First-principles data

tantalum tungsten molybdenum sulfide TaW2MoS8 (Pmm2, orthorhombic), lattice parameters set to TaW2MoSe8 values by r2SCAN+rVV10 → mean distance to the nearest neighbour 2.451 Å, mean distance from the S site to its 3 nearest neighbours 2.456 Å
SnI2, sheet by PBE → computed smallest direct gap 2.434 eV
BaB2ZrO6 (R-3) by PBEsol → computed smallest direct gap 4.330 eV
ordered Ta0.5Nb0.5Co3 (P4/mmm, tetragonal) by PBEsol → density of states within about 0.2 eV of the Fermi level 1.026 states/eV per atom
titanium tungsten nickel silicide Ti2WNiSi4 (Pm, monoclinic), (001) in-plane biaxial strain of -1.2% by PBEsol → volume 13.5 Å³/atom
hcp titanium by PBE (remark: without LO-TO splitting) → top optical phonon 180 cm-1
hafnium molybdenum titanium oxide HfMoTi2O8 (Cmm2, orthorhombic) by PBEsol → energy of formation -2.92 eV/atom
Ni-Au compound Ni3Au (Imm2, orthorhombic), (010) in-plane biaxial strain of +1.5% by PBEsol → density of states within about 0.2 eV of the Fermi level 1.751 states/eV per atom, mean Fermi velocity 1.681 10⁵ m/s, spin polarisation near the Fermi level -76.65 %, largest spin moment on one atom 0.568 μB, energy relative to the unstrained cell 6.127 meV/atom, mean in-plane stress, positive in tension 4.851 GPa
ordered Cd0.5Zn0.5Se0.75Te0.25 (Cm, monoclinic), (001) in-plane biaxial strain of -3% by HSE06@PBE → computed band gap 0.98 eV
Bi4AsTe4Cl (C2/m, monoclinic), -3% equibiaxial strain in (100), other strain components zero by PBE+D3(BJ) → mean distance to the nearest neighbour 2.994 Å, shortest distance from As to its first shell of neighbours 2.975 Å, longest distance from As to its first shell of neighbours 2.979 Å
alpha-quartz silica, (0001) in-plane biaxial strain of +1% by BKS (force field) → lowest optical phonon at the zone centre (negative if imaginary) 163.9 cm⁻¹
NiSb2Te4, sheet, under an in-plane biaxial strain of +3% by PBE → computed band gap 0.00 eV
TiSiC2 (P3m1, trigonal) by PET-OMAD-S (machine-learned potential) → bulk modulus 182 GPa
Ta-Mo compound TaMo7 (C2/m, monoclinic) by MACE-MPA-0 (machine-learned potential) → volume 16.0 Å³/atom
cesium silver oxide CsAgO (Cmcm, orthorhombic) by PBE0@PBE → computed band gap 3.36 eV
ordered In0.75Al0.25P (R3m, rhombohedral) by HSE06 → computed band gap 1.92 eV; vs experiment: In0.75Al0.25P (alloy, P63mc): band gap = 2.05 eV (nanostructure, 300 K, cathodoluminescence)
Ca3ZnF8 (Cmmm) by PET-MAD-S 1.6 (machine-learned potential) (remark: without LO-TO splitting) → top optical phonon 409 cm-1
NaCl-type gadolinium monosulfide, (11-20) in-plane biaxial strain of -1.5% by SevenNet-0 (machine-learned potential) → energy relative to the unstrained cell 4.092 meV/atom, mean in-plane stress, positive in tension -2.030 GPa
Ni-Ti compound NiTi (P2_1/m, monoclinic) by PBEsol → lattice constant a 2.872 Å, lattice constant b 3.974 Å, lattice constant c 4.853 Å, density 6.679 g/cm³, mean distance to the nearest neighbour 2.509 Å, β of the conventional cell 106.9 °; vs experiment: a = 2.88, b = 4.115, c = 4.654 Å (B19' monoclinic martensite, 100 K, synchrotron powder XRD, on the paper's own axes), density = 6.45 g/cm³ (martensite, typical value for wire)
aluminum gallium oxide AlGaO3 (R3c, rhombohedral), uniaxially strained by +0.5% along [0001] by PBEsol (remark: doubtful) → mean transverse strain -0.104 %
yttrium scandium gallium nitride YSc2GaN4 (R-3m, rhombohedral), R-3m configuration, 20% heteroatomic pairs by PBEsol (remark: doubtful: it includes the strain energy of another functional's geometry) → energy of formation -1.49 eV/atom
samarium manganese phosphide Sm2Mn12P7 (P-6, hexagonal) by PBE → energy of formation -0.68 eV/atom
anatase-type zirconium dioxide, external pressure of 3 GPa by PBE → lattice constant a 4.015 Å, lattice constant c 10.68 Å, density 4.754 g/cm³, mean distance to the nearest neighbour 2.072 Å, mean distance from the Zr site to its 6 nearest neighbours 2.100 Å; vs experiment: ZrO2 (phase not stated) at ambient pressure: density = 6.1 g/cm³ (ceramic, hot isostatically pressed)
barium manganite (BaMnO3) (R3m, rhombohedral), (0001) in-plane biaxial strain of +1.5% by mBJ → largest spin moment on one atom 2.536 μB; vs experiment: unstrained BaMnO3 (hexagonal, P63/mmc): ordered moment = 3 μB (for Mn, 1.8 K)